Calculated properties

Calculations on a neutral Ta-on-vanadium antisite (Ta_V) in hexagonal Ta4V3 (space group P6/mmm, #191) (V-rich environment, 28 atoms per supercell) with PET-OMAD-S (machine-learned potential) yield a formation energy E_f of 0.38 eV.
With r2SCAN, we obtain for a neutral P monovacancy (V_P) (site 1 of 6) in trigonal In2GaAl3P6 (space group P3m1, #156) (36 atoms/cell) a mean outward NN displacement Δr around the defect of -0.246 Å and a largest displacement of a host atom of 0.391 Å.
Calculations on a neutral Cu interstitial in HgBr2 (space group P-3m1) (27-atom cell, Br-rich) with r2SCAN (remark: doubtful: it includes the strain energy of another functional's geometry) yield a formation energy E_f of 0.99 eV.
With revTPSS, we obtain for a sheet of ZrICl (space group C2/m) (2 layers) a calculated energy band gap of 0.63 eV.
Calculations on rhombohedral Cr3Mo3Ge2 (space group R32, #155) with r2SCAN yield a formation enthalpy of 0.01 eV/atom.
With HSE06, we obtain for an As atom occupying a S lattice site (As_S) in a sheet of TaS2 (1 of 24 replaced) (remark: doubtful: the cells may differ in a second way, such as a distortion that only some of them made, so their differences needn't come from the stated change) a WF of 5.49 eV.
Calculations on a Bi atom occupying a Ti lattice site (Bi_Ti) (5-fold site) in TiO2(B) (space group C2/m, #12) (1 of 12 replaced) with r²SCAN+rVV10 (remark: doubtful: it includes the strain energy of another functional's geometry) yield a substitution energy of 8.39 eV.
With r²SCAN+rVV10, we obtain for a neutral Te vacancy (next to 2 Hf and 1 Zr) in HfZrSe3Te (space group Pm) (24-atom cell) (remark: doubtful: the moment doesn't fit the electron count, so bands are partly filled on this k-mesh) a net spin magnetic moment per cell of 1.563 μ_B and a max. atomic spin moment m_s of 0.318 μ_B.
Calculations on the (0001) surface of Ta2WCo9 (space group P-3m1) (6.2 Å film) with PBEsol+SOC yield a WF of 4.97 eV.
Calculations on the (1 0 1) face of tetragonal Co2Pt3Cu (space group P4/mmm, #123) (film 7.8 angstroms in thickness) with r2SCAN yield a surface energy per unit area of 2.08 J/m².
Calculations on the (100) surface of Sr2ZnPAs (space group Cmc21) (8.4 Å film) with HISS yield an E_vac − E_VBM of 3.56 eV.
Calculations on tetragonal CaAuPb2 (space group P4/nmm, #129) with r2SCAN yield a cell parameter a of 4.757 Å, a c lattice constant of 9.373 Å, a crystallographic density D_x of 10.20 g/cm^3, a mean nearest-neighbour (NN) spacing of 3.127 Å and an average nearest-neighbor distance around Au (CN = 12) of 3.164 Å.
With r²SCAN-L, we obtain for the neutral H interstitial (H_i) in trigonal TiHfTaSe6 (space group P3m1, #156) (pure-element reservoirs, 36-atom supercell) (remark: doubtful: it includes the strain energy of another functional's geometry) a formation energy E_f of 0.78 eV.
Calculations on the (11-20) face of hexagonal SrPtGa (space group P-6m2, #187) (film 8.6 angstroms in thickness) with r2SCAN (remark: doubtful) yield a density of states N(E) averaged over approximately E_F ± 0.2 eV of 0.510 states/eV per atom.
With r2SCAN, we obtain for Cr substituting for Fe (site 3 of 6) in Fe6Co2Pd3Ni (space group P4mm) (16.7% Cr) a density of states N(E) averaged over approximately E_F ± 0.4 eV of 0.697 states/eV per atom, a spin polarization around the Fermi energy of -29.69 %, a net spin magnetic moment per cell of 21.55 μ_B and a max. atomic spin moment m_s of 3.159 μ_B.
Calculations on the (11-20) surface of MoNiCu (space group P-6m2) (8.2 Å film) with LDA yield a density of states N(E) averaged over approximately E_F ± 0.2 eV of 1.105 states/eV per atom.
With r2SCAN, we obtain for cubic PdW31 (space group Fm-3m, #225) a density of states N(E) averaged over approximately E_F ± 0.4 eV of 0.478 states/eV per atom.
With HISS, we obtain for the (110) surface of YHOSe (space group P21/m) (12.5 Å film) an electron affinity (EA) of 1.51 eV.
With PBEsol+D3(BJ), we obtain for a neutral S monovacancy (V_S) (6-fold site) in monoclinic BaLaAgS3 (space group P21/m, #11) (pure-element reservoirs, 24-atom supercell) (remark: doubtful: it includes the strain energy of another functional's geometry) a formation energy E_f of 4.17 eV.
With HSE06, we obtain for TaNb5Co4Cu2 (space group I4/mmm) a calculated energy band gap of 0.00 eV.
Calculations on tetragonal Ti2Pt9In (space group P4/mmm, #123) with r²SCAN+SOC yield a density of states N(E) averaged over approximately E_F ± 0.4 eV of 0.398 states/eV per atom.
With MS1, we obtain for a Bi atom occupying a Sn lattice site (Bi_Sn) in tetragonal Ba3Sn2O7 (space group I4/mmm, #139) (1 of 4 replaced) (remark: doubtful: it includes the strain energy of another functional's geometry) a substitution energy of 2.79 eV.
With DD-r²SCANH, we obtain for triclinic Mg4Sc4Sn4PN11 (space group P1, #1) (long dopant–dopant distance) a calculated largest eigenvalue gap in the neighborhood of the Fermi level of 3.038 eV and a calculated energy separation between the highest filled and lowest empty states of 3.038 eV.
When CuAl0.5Ga0.5O2 (alloy, R-3m) is measured, the band gap is 2.84 eV (optical absorption). With r2SCAN, we obtain for orthorhombic Cu2GaAlO4 (space group Imm2, #44) a calculated largest eigenvalue gap in the neighborhood of the Fermi level of 1.812 eV and a calculated energy separation between the highest filled and lowest empty states of 1.812 eV.